Simulation summary

Calculations on Ta5Cr [P4/mmm, no. 123] with DFT-HSE06 yield an E_form of 0.16 eV atom⁻¹. Calculations on Y2BiTe [R-3m, no. 166] with DFT-PBEsol yield an E_form of -1.19 eV atom⁻¹. Calculations on MgZn4O5 [I-4] with PBEsol+D3(BJ) (remark: doubtful: it includes the strain energy of another functional's geometry) yield an E_form of -1.70 eV atom⁻¹. With rSCAN, we obtain for L21 MnFe2Ga (remark: not the ground state; doubtful: it includes the strain energy of another functional's geometry) an E_form of 0.03 eV atom⁻¹. Calculations on Al3GaN2AsSb [Pmm2, no. 25] with WC (remark: doubtful: it includes the strain energy of another functional's geometry) yield an E_form of -0.44 eV atom⁻¹. With DFT-PBEsol, we obtain for half-Heusler HfIrBi an E_form of -0.59 eV atom⁻¹. With DFT-PBEsol, we obtain for RhCu2In [I-4m2, no. 119] an E_form of -0.12 eV atom⁻¹. With DFT-r2SCAN, we obtain for CdPtNiPb [F-43m, no. 216] an E_form of 0.04 eV atom⁻¹. With DFT-r2SCAN, we obtain for lithium scandium oxide (LiScO2) [I-42d, no. 122] an E_form of -3.05 eV atom⁻¹. Calculations on ScPt2In [P4/mmm, no. 123] with DFT-PBEsol yield an E_form of -0.89 eV atom⁻¹. With PET-OMat-S (machine-learned potential), we obtain for Nb2V3Cr [Cmmm, no. 65] an E_form of 0.06 eV atom⁻¹. Calculations on NbOClBr2 [C2, no. 5] with DFT-PBEsol (remark: doubtful: it includes the strain energy of another functional's geometry) yield an E_form of -1.64 eV atom⁻¹. With MACE-MPA-0 (machine-learned potential), we obtain for ordered Zr0.5Hf0.5Ru [Fm-3m, no. 225] an E_form of -0.73 eV atom⁻¹. Calculations on MoPt2-type VPt2 [Immm, no. 71] with DFT-PBEsol yield an E_form of -0.58 eV atom⁻¹. As measured, VPt2 (Immm) has a formation enthalpy of -111.6 kJ/mol (direct synthesis calorimetry at 1473 K). With SCAN, we obtain for FeCoB [Ima2, no. 46] (remark: doubtful: it includes the strain energy of another functional's geometry) an E_form of -0.28 eV atom⁻¹. With DFT-HSE06, we obtain for TiNbSiGe [Pmm2, no. 25] (remark: doubtful) an E_form of -0.43 eV atom⁻¹. With PET-MAD-S 1.6+D3(BJ) (machine-learned potential), we obtain for KCdSbBrCl5 [P1] an E_form of -1.43 eV atom⁻¹. With DFT-PBEsol, we obtain for WTi2TaC4 [R3m] an E_form of -0.64 eV atom⁻¹. With DFT-r2SCAN, we obtain for Ti5SiMo2Ru4 [I4/mmm] an E_form of -0.60 eV atom⁻¹. With DFT-HSE06, we obtain for La2YSn [P4/mmm] an E_form of -0.50 eV atom⁻¹. With DFT-HSE06, we obtain for NaCa2AsO [P4/mmm, no. 123] an E_form of -1.75 eV atom⁻¹. With PET-MAD-S 1.6 (machine-learned potential), we obtain for ordered In0.5Al0.25Ga0.25S [I-42m, no. 121] an E_form of -0.81 eV atom⁻¹. Calculations on VCu4 [C2/m, no. 12] with DFT (LDA) (remark: not the ground state; doubtful: it includes the strain energy of another functional's geometry) yield an E_form of 0.15 eV atom⁻¹. With DFT-PBEsol, we obtain for ordered La3P2Te0.5Se0.5 [C2/m, no. 12] (remark: doubtful: it relaxed to a cell whose proportions differ from the given one's by over 8%) an E_form of -1.70 eV atom⁻¹. With r²SCAN+D3(BJ)-ATM, we obtain for Sc2SnO [R-3m, no. 166] an E_form of -1.87 eV atom⁻¹. With DFT (LDA), we obtain for Sc2RuNi [Fm-3m, no. 225] an E_form of -0.58 eV atom⁻¹. With DFT (LDA), we obtain for Zr2Ta2Pt [I4/mmm, no. 139] an E_form of -0.44 eV atom⁻¹. Calculations on BaMgIn2Ge [Imm2, no. 44] with DFT-PBEsol yield an E_form of -0.41 eV atom⁻¹. Calculations on SrMgCu2 [R3m, no. 160] with DFT-r2SCAN yield an E_form of -0.01 eV atom⁻¹. Calculations on TaRuNiZn [F-43m, no. 216] with DFT-PBEsol yield an E_form of -0.24 eV atom⁻¹. Calculations on Ti6PtAg [Pm-3] with r²SCAN+rVV10 yield an E_form of -0.34 eV atom⁻¹. With DFT (LDA), we obtain for CaZr2SO8 [Cmmm] (remark: doubtful: it includes the strain energy of another functional's geometry) an E_form of -2.78 eV atom⁻¹.